First-principles data

Ca4PNSe (Cmcm) | r²SCAN | elastic constant (C44): 36.9 GPa | elastic constant (C55): 60.7 GPa | elastic constant (C66): 37.9 GPa
Ge1 O8 Sr1 V2 (C2/c) | r²SCAN | energy above hull: 0.0 meV/atom | cohesive energy: 5.72 eV/atom | density: 3.93 g/cm³
zirconium manganese arsenide ZrMnAs (P$\bar{6}$2m) | r²SCAN (remark: metallic, and in good metals electrons carry most of the heat) | bulk over shear modulus: 1.63 | longitudinal sound speed: 5.64 km/s | transverse sound speed: 3.28 km/s | mean sound speed: 3.64 km/s | Debye temperature: 423 K | minimum lattice thermal conductivity: 1.0 W/(m K)
intermetallic Sc$_6$NiBi$_2$ (P$\bar{6}$2m) | r²SCAN | colour CIELAB (L*): 70 | colour CIELAB (a*): 0.00 | colour CIELAB (b*): -1 | colour CIELAB (C*): 1
CuGaTiSe3 (Cmcm) | r²SCAN | states at the Fermi level: 0.073 per eV per atom
Cu1 F6 Te1 (C2/c) | r²SCAN | shear modulus: 19.4 GPa | Young's modulus: 48.1 GPa | Poisson ratio: 0.24 | density: 4.53 g/cm³ | hydrostatic bulk modulus: 27.8 GPa | universal anisotropy index: 1.2
GdNbO4 (I41/a) | HSE | theoretical least direct gap: 5.67 eV [measured: GdNbO4 (C2/c): optical gap 4.93 eV (from a fit that allows for excitons, at an unstated temperature, by diffuse reflectance, on a powder)]
Mn1 Na1 O6 W1 Y1 (P2$_1$) | r2SCAN+U | mean Bader basin volume (Na): 8.2 Å³ | mean Bader basin volume (Y): 11.9 Å³ | mean Bader basin volume (Mn): 9.7 Å³ | mean Bader basin volume (W): 8.7 Å³ | mean Bader basin volume (O): 13.4 Å³
BaMg3Zn2 (C2/m) | r²SCAN | elastic constant (C44): 21.8 GPa | elastic constant (C55): 21.4 GPa | elastic constant (C66): 23.0 GPa | elastic constant (C15): -6.0 GPa | elastic constant (C25): 1.4 GPa | elastic constant (C35): 6.8 GPa
potassium iron sulfide K$_7$Fe$_5$S$_{10}$ (C2/c) | r2SCAN+rVV10 | mean Bader basin volume (K): 21.3 Å³ | mean Bader basin volume (Fe): 12.2 Å³ | mean Bader basin volume (S): 33.9 Å³
calcium palladium antimonide Ca$_3$Pd$_4$Sb$_2$ (C2/m) | r²SCAN | interband ε2 (0.5 eV): 28 | interband ε2 (0.75 eV): 35 | interband ε2 (1 eV): 19 | interband ε2 (1.25 eV): 20 | interband ε2 (1.5 eV): 25 | interband ε2 (2 eV): 14
intermetallic MgRuSn (Imma) | r²SCAN | colour CIELAB (L*): 70 | colour CIELAB (a*): -3 | colour CIELAB (b*): 6 | colour CIELAB (C*): 6
Br2 F1 Tl1 (C2/m) | r2SCAN+SOC | valence spin splitting: 0.00 meV | valence spin splitting coefficient α: 0.00 eV Å | conduction spin splitting: 0.00 meV | conduction spin splitting coefficient α: 0.00 eV Å
intermetallic GaAlSn (F$\bar{4}$3m) | r²SCAN | electrons per atom (filled shells, Sn 5s): 1.4 | band centre from the Fermi level (filled shells, Sn 5s): -7.09 eV | electrons per atom (filled shells, Sn 5p): 2.4 | band centre from the Fermi level (filled shells, Sn 5p): -3.27 eV
barium strontium tungsten oxide Ba$_2$SrWO$_6$ (Pn$\bar{3}$) | r²SCAN | energy above hull: 12 meV/atom | cohesive energy: 6.07 eV/atom | density: 6.70 g/cm³ | formation energy with spin-orbit coupling: -2.978 eV/atom
RuAl3 (Cmcm), 99Ru Mössbauer spectrum | r²SCAN | isomer shift against Ru metal (Ru): -0.30 mm/s | quadrupole coupling (Ru): -0.49 mm/s | field gradient Vzz (Ru): -6.38 ×10²¹ V/m² | field gradient's asymmetry (Ru): 0.61